Compound, Symmetry, Case, Method, Remark, Result, experiment
Si3Ge2Sn, P3m1, -0.5% biaxial strain in the (0001) plane, PET-MAD-S 1.6 (machine-learned potential), -, lowest q = 0 optical phonon frequency ν_opt (minus sign if imaginary) 57.08 cm-1, -
RuNiSi₂, P2₁, "+1.6% [001] uniaxial strain, lateral dimensions fixed", DFT-PBEsol, -, ⟨dNN⟩ 2.380 angstrom; shortest Si nearest-neighbour distance 2.368 angstrom; distance from silicon to the furthest atom in its first coordination sphere 2.931 angstrom, -
SrBaOsO₄, I4mm, -, DFT-r2SCAN, -, theoretical band-gap energy 0.00 eV, -
MnSe, R3̄m, -, BLYP, -, average volume per atom 20.9 Å³ per atom, MnSe (P63mc): volume = 24.70 Å³/atom (diffraction)
AlBN2, Pmm2, at 2 GPa, DFT (LDA), -, average volume per atom 10.5 Å³ per atom, -
PbZrNAs, P3m1, -, DFT (LDA), -, "near-Fermi-level density of states (DOS, window half-width ≈ 0.2 eV) 0.423 states/eV per atom; mean Fermi velocity ⟨vF⟩ 6.801 10⁵ m/s", -
Pd₃Rh₃SbBi₅, Cm, -, MACE-MPA-0 (machine-learned potential), -, lowest q = 0 optical phonon frequency ν_opt (minus sign if imaginary) 39.87 cm-1, -
Sr2MnFeO6, P4/mmm, -, revPBE, -, net spin moment 0.66 μ_B/atom, -
ordered CrP₀.₅As₀.₅, P6̄m2, -, DFT-PBE, -, "near-Fermi-level density of states (DOS, window half-width ≈ 0.2 eV) 0.650 states/eV per atom; near-EF spin polarization 24.40 %; largest atomic spin magnetic moment 2.252 μB", -
CdNiS₂, R3m, -, PET-OMat-S (machine-learned potential), -, C44 4.69 GPa; Poisson's ratio (Voigt–Reuss–Hill average) 0.422; polycrystalline longitudinal elastic wave velocity vl 4.092 km/s; polycrystalline transverse sound velocity 1.506 km/s; Debye characteristic temperature from elastic data 186.2 K, -
PtPdSe₄, P2₁/c, biaxially strained by +0.5% in the (001) plane, optB88-vdW, doubtful: the gap is so narrow that the bands may be crossed or inverted, theoretical minimum direct band gap 0.604 eV, -
ZrSnS₄, P3̄m1, -, PBE+D3(BJ), -, C33 38.21 GPa; C44 11.41 GPa, -
ZnTe, -, -4.5% strain applied along the [110] axis, DFT-PBE, without LO-TO splitting, highest-frequency Γ mode without LO–TO splitting 176 cm-1, "unstrained ZnTe (zinc blende, F-43m): highest zone-centre phonon = 177 cm⁻¹ (single crystal, 300 K, off-resonance Raman)"
rhombohedral BaTiO3, R3m, -, DFT-HSE06, -, theoretical minimum direct band gap 4.486 eV, "BaTiO3 (tetragonal, P4mm): smallest direct gap = 3.13 eV (single crystal, 298 K, from k^2 extrapolation, optical absorption edge)"
Be, P6₃/mmc, P = 8 GPa, DFT-PBEsol, -, ΔV/V -5.701 %, -
Mg₂Co₃O₅, I4̄m2, -, rigid-ion Morse (force field), -, shear modulus (VRH average) 31.68 GPa; VRH-averaged elastic modulus E 87.33 GPa; C11 183.5 GPa; C12 63.72 GPa; C13 111.8 GPa; C33 135.1 GPa, -